Measurements on WO3 (P21/c) find a smallest direct gap of 3.5 eV (direct optical gap, photoelectrochemical). With r2SCANh, we obtain for WO3 (tungstia) (Cmcm) a theoretical smallest direct gap of 2.776 eV.

When Si0.5Ge0.5 (alloy, amorphous) is measured, the optical gap is 1.45 eV (film, hydrogenated a-Si,Ge:H, about 50 at.% Ge, glow discharge, Tauc plot). With PBEsol0, we obtain for SiGe (P3m1) (ε_[1-100] = -1.5%, uniaxial) a theoretical band gap of 1.52 eV.

With PW91, we obtain for PbSiGe2 (R3m) (ε_[1-100] = -1%, uniaxial) a density of states within about 0.2 eV of the Fermi level of 0.161 states/eV per atom, a mean Fermi velocity of 6.212 10⁵ m/s, an energy relative to the unstrained cell of 0.574 meV/atom and a uniaxial stress, positive in tension of -0.641 GPa.

With GGA-PBE, we obtain for a nanosheet of MoSSe (remark: doubtful) an ionization energy of 5.28 eV.

Experimentally, PbTiO3 (Pm-3m) has a C11 of 234 GPa (cubic paraelectric, 783 K) and a C44 of 62 GPa (cubic paraelectric, 783 K). Experimentally, PbTiO3 (P4mm) has a Young's modulus of 81 GPa (298 K). With GGA-PBE, we obtain for cubic perovskite lead(II) titanate a shear modulus (Hill average) of 91.02 GPa, a Young's modulus (Hill average) of 232.2 GPa, an elastic constant C11 of 282.5 GPa, an elastic constant C12 of 117.5 GPa and an elastic constant C44 of 97.16 GPa.

With PBE+U, we obtain for Cu6NiO4 (P2_12_12) a net magnetic moment of 0.18 μB/atom.

In experiments on unstrained CdTe (F-43m), the density is 5.85 g/cm³ (300 K). In experiments on unstrained CdTe (zinc blende, F-43m), a = 6.486 Å. Calculations on zinc blende cadmium(II) telluride (F-43m) (ε_[111] = +1.2%, uniaxial) with r²SCAN yield a lattice constant a of 6.570 Å, a density of 5.623 g/cm³, a mean distance to the nearest neighbour of 2.843 Å, a shortest distance from Te to its first shell of neighbours of 2.843 Å, a longest distance from Te to its first shell of neighbours of 2.851 Å and a mean transverse strain of -0.343 %.

In the lab, W (Im-3m) shows a volume of 15.85 Å³/atom (diffraction). With PET-MAD-S 1.6 (machine-learned potential), we obtain for body-centered cubic wolfram a volume of 15.9 Å³/atom.

Calculations on BaZrGe2 (Pmn21) (+2% uniaxial strain along [010]) with GGA-PBEsol yield a volume of 24.3 Å³/atom.

When GaP0.5As0.5 (alloy, F-43m) is measured, the smallest direct gap is 2.04 eV (polycrystal, 1e+17 carriers per cm³, 300 K, electroreflectance). Calculations on Ga2PAs (P3m1) with HSE03 yield a theoretical smallest direct gap of 1.392 eV.

Calculations on a nanosheet of Pt3TeS2Se3 (ε_biax = -2% in plane) with MACE-MPA-0 (machine-learned potential) yield an energy relative to the unstrained cell of 8.101 meV/atom and a mean in-plane stress, positive in tension of -1.682 N/m.

Calculations on MgZn3Bi2S (P4/mmm) with PET-MAD-S 1.6 (machine-learned potential) yield a volume of 25.5 Å³/atom.

Calculations on KSnAs (P6_3mc) with PET-OMAD-S+D3(BJ) (machine-learned potential) yield an elastic constant C44 of 22.17 GPa, a Poisson's ratio (Hill average) of 0.255, a longitudinal speed of sound in a polycrystal of 3.567 km/s, a transverse speed of sound in a polycrystal of 2.046 km/s and an elastic Debye temperature of 220.4 K.

Calculations on Pb2ZrSnO6 (Amm2) (-2% biaxial strain in the (001) plane) with GGA-PBEsol yield a lattice constant a of 4.044 Å, a lattice constant b of 8.046 Å, a lattice constant c of 8.503 Å, a density of 8.646 g/cm³, a mean distance to the nearest neighbour of 2.111 Å and a shortest distance from Sn to its first shell of neighbours of 2.017 Å.

Calculations on W2Co3Ag (R-3m) (lattice parameters set to Ti2Co3Ag values) with GGA-PBE yield a net magnetic moment of 0.90 μB/atom.

With r2SCAN+rVV10, we obtain for GeBi3SbTe7 (P3m1) a hole mass (harmonic mean over directions) of 0.143 m_e.

With PBE+D3(BJ), we obtain for ReMo3S8 (Imm2) a density of states within about 0.4 eV of the Fermi level of 0.242 states/eV per atom.

With MACE-MPA-0 (machine-learned potential), we obtain for SiMoN2 (R-3m) an elastic constant C44 of 71.00 GPa, a Poisson's ratio (Hill average) of 0.328, a longitudinal speed of sound in a polycrystal of 8.265 km/s, a transverse speed of sound in a polycrystal of 4.186 km/s and an elastic Debye temperature of 664.3 K.

With PBE0@PBE, we obtain for a sheet of SnS2 an ionization energy of 7.67 eV.

Calculations on Ge2HfSnO6 (I4mm) (at a pressure of 6 GPa) with GGA-PBEsol yield a mean electron effective mass of 0.49 m_e.

Calculations on BaSrRu2O6 (Fm-3m) (-0.5% biaxial strain parallel to (111)) with DFT-LDA yield a density of states within about 0.2 eV of the Fermi level of 0.802 states/eV per atom, a spin polarisation near the Fermi level of 7.44 % and a largest spin moment on one atom of 0.657 μB.

Calculations on ZrTiO4 (zirconium titanate) (P2_12_12) (-1.5% biaxial strain parallel to (010)) with rigid-ion Morse (force field) yield a volume of 11.3 Å³/atom.

Calculations on BaB6 (barium boride) (Pm-3m) (-1.5% biaxial strain parallel to (111)) with AM05 yield a lowest optical phonon at the zone centre (negative if imaginary) of 174.5 cm⁻¹.

With PET-OMat-S (machine-learned potential), we obtain for Ga3AlP2As2 (Cm) a formation energy of -0.41 eV/atom.

With MACE-MPA-0 (machine-learned potential), we obtain for CaHgSnSe3 (P-6) a volume of 34.6 Å³/atom.

Calculations on Zn2Ge2AsP3 (C2) (at 6 GPa) with GGA-PBE yield a hole mass (harmonic mean over directions) of 0.195 m_e.

Calculations on Pb2SnTiO6 (P4mm) with mBJ yield a mean electron effective mass of 0.51 m_e.

In experiments on AlCu (C2/m), the volume is 14.03 Å³/atom (diffraction). With SevenNet-0 (machine-learned potential), we obtain for eta2-AlCu (C2/m) a volume of 14.0 Å³/atom.

Calculations on MnB4 (manganese tetraboride) (Immm) (AFM, alternating (001) planes) with GGA-PBE (remark: doubtful) yield a density of states within about 0.4 eV of the Fermi level of 0.131 states/eV per atom.

With GGA-PBEsol, we obtain for HfTi2IrSi4 (Pm) a formation energy of -0.70 eV/atom.

With PET-OMat-S (machine-learned potential), we obtain for RhCu3 (R-3m) a lowest optical phonon at the zone centre (negative if imaginary) of 77.90 cm⁻¹.

With Stillinger-Weber (force field), we obtain for CdHgSeTe (P3m1) (-1.5% axial strain along [0001] at fixed cross-section) (remark: without LO-TO splitting) a highest zone-center phonon frequency of 243 cm-1.